According to r2SCAN, ZrCa4N3 (P21/m) (wavelength: 633, thickness: 10) has a ⟨σ_abs⟩/V over the 400–700 nm band for a small sphere in H₂O of 15.2 μm² per μm³, a ⟨σ_abs⟩/V over the 700–1350 nm band for a small sphere in H₂O of 13.4 μm² per μm³ and an average interband ε2 from 800 to 2500 nm of 5.6.
According to strained cells' levels (r²SCAN, without spin-orbit coupling), Ti2HgCu6Se8 (P-4m2) (temperature: 300, bands: hse06, carriers: electrons, doping: 19) has a deformation potential constant E1 for electrons of 3.1 eV.
At the r²SCAN+rVV10 level, In2BaP2 (R-3m) shows a net spin moment of 0.00 μB per atom.
At the r2SCAN level, the (10-10) Pb3Ac5Ge surface (P63/mcm) shows a specific surface energy of 0.73 J/m2.
At the r2SCAN level, TaSr2O4 (I4/mmm) shows a formation energy of -3.07 eV atom⁻¹.
At the r2SCAN level, Os4Re3Mo (P-6m2) shows a V/N of 14.4 Å³/atom.
At the r2SCAN level, the (41-52) surface of V3B7 (P6/m) shows a specific surface energy of 2.78 J/m2.
According to r2SCAN, the (401) surface of Ga4Ge3O12 (C2/m) has a specific surface energy of 1.27 J/m2.
According to r²SCAN+rVV10, CsCuHg5As4Te4Se8 (I-4) has a formation energy of -0.27 eV atom⁻¹.
At the r²SCAN+rVV10 level, the (001) Al3GaZn12Sb8Te10 surface (P21212) shows a VBM depth below vacuum of 3.97 eV.
According to r2SCAN, CrScSrO4 (Pnma) has a formation energy of -3.13 eV atom⁻¹.
According to r2SCAN, ZrInSe3 (R-3) has a net spin moment of 0.00 μB per atom.
At the anisotropic Eliashberg theory in r²SCAN level, Si2B (I41/amd) (spin-orbit: if heavy) shows an anisotropic Eliashberg Tc (r2SCAN, with any spin-orbit correction) of 0.8 K.
At the r²SCAN+rVV10 level, VAgRb2Se4 (P42/nnm) shows a ρ_calc of 4.69 g/cm³, an energy relative to competing phases of 69 meV per atom and an E_coh per atom of 3.51 eV atom⁻¹.
According to r²SCAN+U+rVV10, VF4 (Pmna) has a calculated lowest direct bandgap of 2.11 eV.
According to r2SCAN, the (10-11) FeMnMo6V2 surface (R3m) has a specific surface energy of 2.88 J/m2.
Experiment gives AgGaS2 (I-42d) a volume of 21.30 Å³/atom (diffraction). According to r2SCAN, AgGaS2 (silver gallium disulfide) (Pmc21) has a V/N of 21.5 Å³/atom.
According to r²SCAN+rVV10, a (0001)-oriented surface of WSeS (tungsten sulfide selenide) (P-3m1) has a specific surface energy of 0.19 J/m2.
At the r2SCAN level, AlZnIr4Sc2 (P4/mmm) shows a ρ_calc of 13.19 g/cm³, an energy relative to competing phases of 23 meV per atom, an E_coh per atom of 6.09 eV atom⁻¹ and a DOS(EF) of 0.34 per eV per atom.
At the HSE06 level, Zr4Hf3ThO16 (I-4m2) shows a calculated VBM–CBM gap of 5.72 eV.
At the r2SCAN level, the (100) surface of Co4Be3Al (Im-3m) (no spin) shows a specific surface energy of 2.69 J/m2.
At the r²SCAN+U level, Na4CaFe3P4O16 (P2/m) shows an incompressibility of 96 GPa.
At the r²SCAN+rVV10 level, HgCaO2 (R-3m) shows a V/N of 16.9 Å³/atom.
According to r2SCAN, InLa3Po6 (Cmc21) has a formation energy of -1.22 eV atom⁻¹.